{"compound": "Au3AsTe4", "space_group": "I-42m", "method": "LDA", "computed energy band gap [eV]": 0.00}
{"compound": "PtRbO₆I", "space_group": "P312", "system": "+0.8% (112̄0) biaxial strain", "method": "HSE06", "computed energy band gap [eV]": 3.82}
{"compound": "PtSn₃S₇Te", "space_group": "R3m", "method": "MS-PBEl", "computed energy band gap [eV]": 0.65}
{"compound": "CoNbSi", "space_group": "F4̄3m", "system": "[111] axis strained uniaxially by +3%", "method": "r²SCAN50", "computed energy band gap [eV]": 3.54}
{"compound": "PdTi₂N", "space_group": "R3m", "method": "LDA", "computed energy band gap [eV]": 0.00}
{"compound": "MoCa₂SeO₈", "space_group": "I4̄", "method": "LDA", "computed energy band gap [eV]": 3.91}
{"compound": "SrPt2GaAl", "space_group": "I-4m2", "method": "r2SCAN", "computed energy band gap [eV]": 0.00}
{"compound": "AuAg₃TeSe", "space_group": "R3", "method": "M08-HX", "computed energy band gap [eV]": 3.67}
{"compound": "Zn₃Ge₃P₃SbAs₂", "space_group": "Cm", "method": "r²SCAN+SOC", "computed energy band gap [eV]": 0.00}
{"compound": "PbBrI", "space_group": "P2₁/m", "system": "+1% (100) biaxial strain", "method": "rVV10", "computed energy band gap [eV]": 2.15}
{"compound": "MgAl2O4 spinel", "space_group": "Fd-3m", "system": "+1% uniaxial strain along [110]", "method": "PBEsol", "computed energy band gap [eV]": 5.12}
{"compound": "Rh₅Mg", "space_group": "R32", "system": "+1.2% (0001) biaxial strain", "method": "r2SCAN", "computed energy band gap [eV]": 0.00}
{"compound": "Sr₄GeTeI₂", "space_group": "P2/m", "system": "+3% [100] uniaxial strain, lateral dimensions fixed", "method": "HISS", "computed energy band gap [eV]": 0.82}
{"compound": "Ra₄SbP₃H₄", "space_group": "R3m", "method": "HSE06", "computed energy band gap [eV]": 1.42}
{"compound": "BiZn₂BaP", "space_group": "F222", "method": "HSEsol", "computed energy band gap [eV]": 0.00}
{"compound": "FeLiF₄", "space_group": "I4̄", "method": "PBEsol", "computed energy band gap [eV]": 2.35}
{"compound": "GaAg₂BO₄", "space_group": "I4̄", "system": "+1.5% (001) biaxial strain", "method": "PBEsol", "computed energy band gap [eV]": 0.31}
{"compound": "AlIrOsTi", "space_group": "F4̄3m", "method": "sX-LDA", "computed energy band gap [eV]": 0.61}
{"compound": "Zn₂Mg₂STe₃", "space_group": "Pmm2", "system": "[100] axis strained uniaxially by +2%", "method": "HSEsol", "computed energy band gap [eV]": 1.98}
{"compound": "Au₃AgLi₄O₄", "space_group": "C2/m", "method": "r2SCAN", "computed energy band gap [eV]": 1.04}
{"compound": "CsNaZn2P2", "space_group": "P-3m1", "method": "mTASK", "computed energy band gap [eV]": 2.03}
{"compound": "NbLaO₄", "space_group": "I4₁/amd", "method": "HSE06", "computed energy band gap [eV]": 5.74, "measured": "NbLaO4 (monoclinic fergusonite, C2/c): band gap = 4.35 eV (powder, UV-vis diffuse reflectance)"}
{"compound": "Ba8Sb3As", "space_group": "Amm2", "method": "r2SCAN", "computed energy band gap [eV]": 0.00}
{"compound": "Ca2ZrPbO6", "space_group": "R3", "method": "HSEsol+SOC", "computed energy band gap [eV]": 3.93}
{"compound": "ScTe", "space_group": "P6₃/mmc", "system": "under 3 GPa pressure", "method": "HSE06", "computed energy band gap [eV]": 0.00}
{"compound": "Rb₄HCl₂Br", "space_group": "P2/m", "system": "+1% [100] uniaxial strain, lateral dimensions fixed", "method": "B1WC", "computed energy band gap [eV]": 4.60}
{"compound": "Fe2SnSi", "space_group": "Immm", "method": "AM05", "computed energy band gap [eV]": 0.00}
{"compound": "Sn₂Zn₂S₃Se", "space_group": "R3m", "method": "TPSSh", "computed energy band gap [eV]": 0.54}
{"compound": "B2 PdAl", "space_group": "Pm-3m", "system": "+3.38% shear strain between [110] and [001]", "method": "TM", "computed energy band gap [eV]": 0.00}
{"compound": "ScGaAlN3", "space_group": "Imm2", "method": "HSE06", "computed energy band gap [eV]": 2.97}
{"compound": "Na2GeBr2Cl2", "space_group": "Cmmm", "method": "HISS", "computed energy band gap [eV]": 4.02}
{"compound": "Al₃CoNiPt", "space_group": "P4mm", "method": "LDA", "computed energy band gap [eV]": 0.00}